Cu2ZnGeTe4 (space group I-42m), temperature: 300 by Boltzmann equation in r2SCAN+rVV10 (remark: without scattering by electrons) → isotropically averaged lattice contribution to the thermal conductivity at 300 K (vdW-corrected r2SCAN) 10.79 W/(m K), κ_lat along the lowest-conductivity axis (T = 300 K, BTE, r²SCAN) 9.75 W/(m K), ratio of κL in the most conductive direction to that in the least conductive at 300 K (Boltzmann transport, r²SCAN) 1.16; vs experimental value: thermal conductivity 3.8 W/(m K) (295 K, less the electrons' part, room-temperature lattice conductivity)
Mg2CdTe3 (space group No. 44), temperature: 300 by Boltzmann equation in r2SCAN+rVV10 → isotropically averaged lattice contribution to the thermal conductivity at 300 K (vdW-corrected r2SCAN) 5.39 W/(m K), κ_lat along the lowest-conductivity axis (T = 300 K, BTE, r²SCAN) 4.89 W/(m K), ratio of κL in the most conductive direction to that in the least conductive at 300 K (Boltzmann transport, r²SCAN) 1.27, average frequency-normalised phonon linewidth at 300 K (Boltzmann transport, r2SCAN) 1.22 %, coherence fraction κC/(κP + κC) at 300 K from r2SCAN BTE calculations 1.02 %
ZnSnAsP (space group No. 9), temperature: 300 by Boltzmann equation in r2SCAN+rVV10 → isotropically averaged lattice contribution to the thermal conductivity at 300 K (vdW-corrected r2SCAN) 23.2 W/(m K), κ_lat along the lowest-conductivity axis (T = 300 K, BTE, r²SCAN) 21.59 W/(m K), ratio of κL in the most conductive direction to that in the least conductive at 300 K (Boltzmann transport, r²SCAN) 1.16, average frequency-normalised phonon linewidth at 300 K (Boltzmann transport, r2SCAN) 0.85 %, coherence fraction κC/(κP + κC) at 300 K from r2SCAN BTE calculations 0.38 %; vs experimental value: ZnSnAsP (alloy, I-42d): thermal conductivity 2.3 W/(m K) (300 K, flash thermal diffusivity)
WTe3O12 (space group No. 148), temperature: 300 by Boltzmann equation in r2SCAN+rVV10 → isotropically averaged lattice contribution to the thermal conductivity at 300 K (vdW-corrected r2SCAN) 34.52 W/(m K), κ_lat along the lowest-conductivity axis (T = 300 K, BTE, r²SCAN) 29.79 W/(m K), ratio of κL in the most conductive direction to that in the least conductive at 300 K (Boltzmann transport, r²SCAN) 1.48, average frequency-normalised phonon linewidth at 300 K (Boltzmann transport, r2SCAN) 0.90 %, coherence fraction κC/(κP + κC) at 300 K from r2SCAN BTE calculations 2.00 %
ordered Mg0.75Hg0.25Te (space group No. 121), temperature: 300 by Boltzmann equation in r2SCAN+rVV10 → isotropically averaged lattice contribution to the thermal conductivity at 300 K (vdW-corrected r2SCAN) 1.9 W/(m K), κ_lat along the lowest-conductivity axis (T = 300 K, BTE, r²SCAN) 1.78 W/(m K), ratio of κL in the most conductive direction to that in the least conductive at 300 K (Boltzmann transport, r²SCAN) 1.10, average frequency-normalised phonon linewidth at 300 K (Boltzmann transport, r2SCAN) 1.91 %, coherence fraction κC/(κP + κC) at 300 K from r2SCAN BTE calculations 4.12 %
Cu3GaTe4 (space group No. 121), temperature: 300 by Boltzmann equation in r2SCAN+rVV10 (remark: without scattering by electrons; metallic, and in good metals electrons carry most of the heat; the lattice part leaves out scattering by electrons, so may be too high) → isotropically averaged lattice contribution to the thermal conductivity at 300 K (vdW-corrected r2SCAN) 12.64 W/(m K), κ_lat along the lowest-conductivity axis (T = 300 K, BTE, r²SCAN) 12.34 W/(m K), ratio of κL in the most conductive direction to that in the least conductive at 300 K (Boltzmann transport, r²SCAN) 1.04
MnSb2Se4 (space group No. 12) by Boltzmann equation in r2SCAN+rVV10 (remark: without scattering by spins) → isotropically averaged lattice contribution to the thermal conductivity at 300 K (vdW-corrected r2SCAN) 1.35 W/(m K)
Cu2BeGeTe4 (space group No. 121), temperature: 300 by Boltzmann equation in r2SCAN+rVV10 (remark: without scattering by electrons) → isotropically averaged lattice contribution to the thermal conductivity at 300 K (vdW-corrected r2SCAN) 14.8 W/(m K), κ_lat along the lowest-conductivity axis (T = 300 K, BTE, r²SCAN) 13.23 W/(m K), ratio of κL in the most conductive direction to that in the least conductive at 300 K (Boltzmann transport, r²SCAN) 1.18
Mg2ZnO3 (space group No. 71), temperature: 300 by Boltzmann equation in r2SCAN+rVV10 → isotropically averaged lattice contribution to the thermal conductivity at 300 K (vdW-corrected r2SCAN) 18.6 W/(m K), κ_lat along the lowest-conductivity axis (T = 300 K, BTE, r²SCAN) 16.65 W/(m K), ratio of κL in the most conductive direction to that in the least conductive at 300 K (Boltzmann transport, r²SCAN) 1.24, average frequency-normalised phonon linewidth at 300 K (Boltzmann transport, r2SCAN) 1.76 %, coherence fraction κC/(κP + κC) at 300 K from r2SCAN BTE calculations 2.81 %
CuCd2GaTe4 (space group No. 82), temperature: 300 by Boltzmann equation in r2SCAN+rVV10 → isotropically averaged lattice contribution to the thermal conductivity at 300 K (vdW-corrected r2SCAN) 4.6 W/(m K), κ_lat along the lowest-conductivity axis (T = 300 K, BTE, r²SCAN) 4.27 W/(m K), ratio of κL in the most conductive direction to that in the least conductive at 300 K (Boltzmann transport, r²SCAN) 1.12, average frequency-normalised phonon linewidth at 300 K (Boltzmann transport, r2SCAN) 1.74 %, coherence fraction κC/(κP + κC) at 300 K from r2SCAN BTE calculations 2.13 %
ZnIn2SnP4 (space group No. 82), temperature: 300 by Boltzmann equation in r2SCAN+rVV10 → isotropically averaged lattice contribution to the thermal conductivity at 300 K (vdW-corrected r2SCAN) 40.7 W/(m K), κ_lat along the lowest-conductivity axis (T = 300 K, BTE, r²SCAN) 38.49 W/(m K), ratio of κL in the most conductive direction to that in the least conductive at 300 K (Boltzmann transport, r²SCAN) 1.09, average frequency-normalised phonon linewidth at 300 K (Boltzmann transport, r2SCAN) 0.33 %, coherence fraction κC/(κP + κC) at 300 K from r2SCAN BTE calculations 0.14 %
Tl2BaTe2 (space group P-3m1), temperature: 300 by Boltzmann equation in r2SCAN+rVV10 → isotropically averaged lattice contribution to the thermal conductivity at 300 K (vdW-corrected r2SCAN) 0.90 W/(m K), κ_lat along the lowest-conductivity axis (T = 300 K, BTE, r²SCAN) 0.64 W/(m K), ratio of κL in the most conductive direction to that in the least conductive at 300 K (Boltzmann transport, r²SCAN) 1.65, average frequency-normalised phonon linewidth at 300 K (Boltzmann transport, r2SCAN) 2.40 %, coherence fraction κC/(κP + κC) at 300 K from r2SCAN BTE calculations 7.00 %
Mg2In2Te5 (space group No. 5), temperature: 300 by Boltzmann equation in r2SCAN+rVV10 → isotropically averaged lattice contribution to the thermal conductivity at 300 K (vdW-corrected r2SCAN) 2.61 W/(m K), κ_lat along the lowest-conductivity axis (T = 300 K, BTE, r²SCAN) 2.21 W/(m K), ratio of κL in the most conductive direction to that in the least conductive at 300 K (Boltzmann transport, r²SCAN) 1.50, average frequency-normalised phonon linewidth at 300 K (Boltzmann transport, r2SCAN) 1.26 %, coherence fraction κC/(κP + κC) at 300 K from r2SCAN BTE calculations 1.89 %
Zn2SiTe4 (space group No. 82), temperature: 300 by Boltzmann equation in r2SCAN+rVV10 → isotropically averaged lattice contribution to the thermal conductivity at 300 K (vdW-corrected r2SCAN) 5.41 W/(m K), κ_lat along the lowest-conductivity axis (T = 300 K, BTE, r²SCAN) 4.06 W/(m K), ratio of κL in the most conductive direction to that in the least conductive at 300 K (Boltzmann transport, r²SCAN) 1.50, average frequency-normalised phonon linewidth at 300 K (Boltzmann transport, r2SCAN) 0.80 %, coherence fraction κC/(κP + κC) at 300 K from r2SCAN BTE calculations 1.00 %
Mn2V3O8 (space group P63mc), temperature: 300 by Boltzmann equation in r2SCAN+rVV10 (remark: without scattering by spins) → isotropically averaged lattice contribution to the thermal conductivity at 300 K (vdW-corrected r2SCAN) 5.6 W/(m K), κ_lat along the lowest-conductivity axis (T = 300 K, BTE, r²SCAN) 4.93 W/(m K), ratio of κL in the most conductive direction to that in the least conductive at 300 K (Boltzmann transport, r²SCAN) 1.21
RbLiZnTe2 (space group I-4m2), temperature: 300 by Boltzmann equation in r2SCAN+rVV10 → isotropically averaged lattice contribution to the thermal conductivity at 300 K (vdW-corrected r2SCAN) 1.72 W/(m K), κ_lat along the lowest-conductivity axis (T = 300 K, BTE, r²SCAN) 0.96 W/(m K), ratio of κL in the most conductive direction to that in the least conductive at 300 K (Boltzmann transport, r²SCAN) 2.18, average frequency-normalised phonon linewidth at 300 K (Boltzmann transport, r2SCAN) 2.00 %, coherence fraction κC/(κP + κC) at 300 K from r2SCAN BTE calculations 4.00 %
Zn3BeS4 (space group No. 121), temperature: 300 by Boltzmann equation in r2SCAN+rVV10 → isotropically averaged lattice contribution to the thermal conductivity at 300 K (vdW-corrected r2SCAN) 19.43 W/(m K), κ_lat along the lowest-conductivity axis (T = 300 K, BTE, r²SCAN) 19.28 W/(m K), ratio of κL in the most conductive direction to that in the least conductive at 300 K (Boltzmann transport, r²SCAN) 1.02, average frequency-normalised phonon linewidth at 300 K (Boltzmann transport, r2SCAN) 0.73 %, coherence fraction κC/(κP + κC) at 300 K from r2SCAN BTE calculations 0.63 %
Bi10Te3 (space group No. 166) by Boltzmann equation in r2SCAN+rVV10 (remark: without scattering by electrons; metallic, and in good metals electrons carry most of the heat; the lattice part leaves out scattering by electrons, so may be too high) → isotropically averaged lattice contribution to the thermal conductivity at 300 K (vdW-corrected r2SCAN) 1.6 W/(m K)
Cu2InS3 (space group No. 9), temperature: 300 by Boltzmann equation in r2SCAN+rVV10 (remark: without scattering by electrons; metallic, and in good metals electrons carry most of the heat; the lattice part leaves out scattering by electrons, so may be too high) → isotropically averaged lattice contribution to the thermal conductivity at 300 K (vdW-corrected r2SCAN) 12.63 W/(m K), κ_lat along the lowest-conductivity axis (T = 300 K, BTE, r²SCAN) 11.99 W/(m K), ratio of κL in the most conductive direction to that in the least conductive at 300 K (Boltzmann transport, r²SCAN) 1.11
CdGa4As4S (space group No. 8), temperature: 300 by Boltzmann equation in r2SCAN+rVV10 → isotropically averaged lattice contribution to the thermal conductivity at 300 K (vdW-corrected r2SCAN) 12.37 W/(m K), κ_lat along the lowest-conductivity axis (T = 300 K, BTE, r²SCAN) 10.73 W/(m K), ratio of κL in the most conductive direction to that in the least conductive at 300 K (Boltzmann transport, r²SCAN) 1.42, average frequency-normalised phonon linewidth at 300 K (Boltzmann transport, r2SCAN) 0.90 %, coherence fraction κC/(κP + κC) at 300 K from r2SCAN BTE calculations 1.00 %
Sc3AsTe3 (space group No. 221), temperature: 300 by Boltzmann equation in r2SCAN+rVV10 (remark: without scattering by electrons; metallic, and in good metals electrons carry most of the heat; the lattice part leaves out scattering by electrons, so may be too high) → isotropically averaged lattice contribution to the thermal conductivity at 300 K (vdW-corrected r2SCAN) 6.01 W/(m K), κ_lat along the lowest-conductivity axis (T = 300 K, BTE, r²SCAN) 6.01 W/(m K), ratio of κL in the most conductive direction to that in the least conductive at 300 K (Boltzmann transport, r²SCAN) 1.00
CuCdAlTe3 (space group No. 122), temperature: 300 by Boltzmann equation in r2SCAN+rVV10 → isotropically averaged lattice contribution to the thermal conductivity at 300 K (vdW-corrected r2SCAN) 4.03 W/(m K), κ_lat along the lowest-conductivity axis (T = 300 K, BTE, r²SCAN) 3.21 W/(m K), ratio of κL in the most conductive direction to that in the least conductive at 300 K (Boltzmann transport, r²SCAN) 1.39, average frequency-normalised phonon linewidth at 300 K (Boltzmann transport, r2SCAN) 1.39 %, coherence fraction κC/(κP + κC) at 300 K from r2SCAN BTE calculations 4.21 %
Sc3AuO (space group No. 74), temperature: 300 by Boltzmann equation in r2SCAN+rVV10 (remark: without scattering by electrons; metallic, and in good metals electrons carry most of the heat; the lattice part leaves out scattering by electrons, so may be too high) → isotropically averaged lattice contribution to the thermal conductivity at 300 K (vdW-corrected r2SCAN) 5.7 W/(m K), κ_lat along the lowest-conductivity axis (T = 300 K, BTE, r²SCAN) 5.18 W/(m K), ratio of κL in the most conductive direction to that in the least conductive at 300 K (Boltzmann transport, r²SCAN) 1.17
MgGa2Te4 (space group No. 82), temperature: 300 by Boltzmann equation in r2SCAN+rVV10 → isotropically averaged lattice contribution to the thermal conductivity at 300 K (vdW-corrected r2SCAN) 4.14 W/(m K), κ_lat along the lowest-conductivity axis (T = 300 K, BTE, r²SCAN) 3.68 W/(m K), ratio of κL in the most conductive direction to that in the least conductive at 300 K (Boltzmann transport, r²SCAN) 1.37, average frequency-normalised phonon linewidth at 300 K (Boltzmann transport, r2SCAN) 0.90 %, coherence fraction κC/(κP + κC) at 300 K from r2SCAN BTE calculations 1.00 %